Computed values

revTPSS run on Pt2Si (P63/mmc) finished: calculated band-gap energy = 0.00 eV
HSE06 run on LiRhSe2 (P-3m1) finished: V/N = 17.8 Å³ per atom
PET-OMAD-S (machine-learned potential) run on Ge3Si4C3 (R3m), +4.5% uniaxial strain along [11-20], other dimensions held finished: E_strained − E_unstrained = 16.22 meV atom⁻¹, stress along the uniaxial loading direction (positive for tension) = 7.620 GPa
CHGNet 0.3.0 (machine-learned potential) run on Na2AuCoO4 (Pm), -2% biaxial strain in the (100) plane finished: E_strained − E_unstrained = 2.407 meV atom⁻¹, average in-plane normal stress (+ tensile, − compressive) = -1.327 GPa
CHGNet 0.3.0+D3(BJ) (machine-learned potential) run on C2H2N2S2 (Pbca), at 3 GPa finished: V/N = 10.4 Å³ per atom [experiment: C2H2N2S2 (Pbca) at ambient pressure: volume 14.53 Å³/atom (296 K, diffraction)]
PBEsol+D3(BJ) run on LiGe2P3 (Cc) finished: electron band mass = 0.23 m0
TASK run on Ga2Al2NP3 (Cm), +2% biaxial strain in the (100) plane, other dimensions held finished: hole eff. mass (directional harmonic avg.) = 0.304 m0
PBEsol run on CaRuPb2O6 (R3), R3 order with 43% unlike pairs finished: net magnetization = 0.18 Bohr magnetons per atom
EAM (force field) run on tetra-auricupride (AuCu) (remark: doubtful: it relaxed to a cell whose proportions differ from the given one's by over 8%) finished: V/N = 14.1 Å³ per atom [experiment: volume 14.39 Å³/atom (diffraction)]
TASK run on PbB2S4 (I422), on the lattice of PbB2Se4 (remark: doubtful) finished: electron band mass = 0.57 m0
rSCAN run on PdSi (Pm-3m) finished: average DOS within approximately ±0.2 eV of the Fermi level = 0.333 states/eV per atom, average band velocity magnitude at EF = 9.525 10⁵ m/s
GAM run on Hg3STe2 (P3m1), on the lattice of Cd3STe2 finished: elastic constant C44 = 9.69 GPa, ν (Hill average) = 0.371, longitudinal acoustic velocity (polycrystalline average) = 2.594 km/s, isotropic aggregate VS = 1.175 km/s, θD^el = 121.1 K
HSE06 run on Ir2TiGa (Fm-3m), on the lattice of Ir2ZnGa finished: calculated band-gap energy = 0.00 eV
r2SCAN+rVV10 run on Ta5W3 (R32), +2% uniaxial strain along [0001], other dimensions held finished: average DOS within approximately ±0.2 eV of the Fermi level = 1.027 states/eV per atom
MACE-MPA-0 (machine-learned potential) run on TiAgB (P-3m1) (remark: without LO-TO splitting) finished: maximum zone-center phonon frequency (no LO-TO splitting) = 821 cm^-1
PBEsol run on CoSi2 (C2/m), on the lattice of CoGe2 finished: average DOS within approximately ±0.2 eV of the Fermi level = 0.460 states/eV per atom, modulus of rigidity (Hill average) = 52.84 GPa, E_VRH = 132.1 GPa, ν (Hill average) = 0.250, longitudinal acoustic velocity (polycrystalline average) = 5.917 km/s, isotropic aggregate VS = 3.417 km/s [experiment: unstrained CoSi2 (Fm-3m): Young's modulus 160 GPa]